When rutile GeO2 is calculated with DFT-PBE (remark: without LO-TO splitting), the highest optical phonon frequency at Γ is 787 cm⁻¹. As measured, it has a highest zone-centre phonon of 870 cm⁻¹ (rutile, single crystal, nonpolarized backscattering Raman).
We ran revPBE+D3 on wurtzite BN ((0001) in-plane biaxial strain of -2.4%) (remark: without LO-TO splitting) and found that its highest optical phonon frequency at Γ is 1171 cm⁻¹. In the lab, unstrained BN (hexagonal, P63/mmc) shows a highest zone-centre phonon of 1370 cm⁻¹ (Lorentz oscillator parameters from literature infrared data).
We ran MACE-MPA-0 (machine-learned potential) on Sn2HfRuO6 (P4/mmm) (remark: without LO-TO splitting) and found that its highest optical phonon frequency at Γ is 701 cm⁻¹.
We ran PBE+D3(BJ) on TaS2 (P63/mmc, No. 194) (using the TaSe2 cell parameters) (remark: without LO-TO splitting) and found that its highest optical phonon frequency at Γ is 381 cm⁻¹. In the lab, unstrained TaS2 (2H, P63/mmc) shows a highest zone-centre phonon of 400 cm⁻¹ (Raman spectroscopy).
We ran PET-OMat-S (machine-learned potential) on SiCoGe (P-62m, No. 189) (remark: without LO-TO splitting) and found that its highest optical phonon frequency at Γ is 302 cm⁻¹.
When MoOS (P4/nmm, No. 129) is calculated with DFT-PBEsol (remark: without LO-TO splitting), the highest optical phonon frequency at Γ is 723 cm⁻¹.
We ran SevenNet-l3i5 (machine-learned potential) on CdV2GeO6 (R3) (remark: without LO-TO splitting) and found that its highest optical phonon frequency at Γ is 674 cm⁻¹.
We ran DFT-r2SCAN on Li2CoCl4 (Cmmm) (remark: without LO-TO splitting) and found that its highest optical phonon frequency at Γ is 375 cm⁻¹.
We ran MACE-MPA-0 (machine-learned potential) on Ba3HfTi2O9 (P4/mmm, No. 123) (remark: without LO-TO splitting) and found that its highest optical phonon frequency at Γ is 724 cm⁻¹.
When ordered Sn0.25Si0.75 (P-4m2, No. 115) (using the GeSi3 cell parameters) is calculated with MACE-MPA-0 (machine-learned potential) (remark: without LO-TO splitting), the highest optical phonon frequency at Γ is 514 cm⁻¹.
We ran revPBE+D3(BJ) on hcp La (remark: without LO-TO splitting) and found that its highest optical phonon frequency at Γ is 88 cm⁻¹.
We ran DFT (LDA) on Rb3BrI2 (P4/mmm, No. 123) (using the Cs3BrI2 cell parameters) (remark: without LO-TO splitting) and found that its highest optical phonon frequency at Γ is 94 cm⁻¹.
We ran PET-OMAD-S (machine-learned potential) on CsBaClI2 (Pmmm, No. 47) (remark: without LO-TO splitting) and found that its highest optical phonon frequency at Γ is 232 cm⁻¹.
We ran SevenNet-0 (machine-learned potential) on Ba4CdO5 (I4/mmm) (remark: without LO-TO splitting) and found that its highest optical phonon frequency at Γ is 482 cm⁻¹.
We ran DFT-PBE on a two-dimensional crystal of Sb2SeTe2 (ε_biax = -1% in plane) (remark: without LO-TO splitting) and found that its highest optical phonon frequency at Γ is 182 cm⁻¹.
We ran MACE-MPA-0+D3(BJ) (machine-learned potential) on SrSc2B2O7 (R32, No. 155) (remark: without LO-TO splitting) and found that its highest optical phonon frequency at Γ is 1192 cm⁻¹.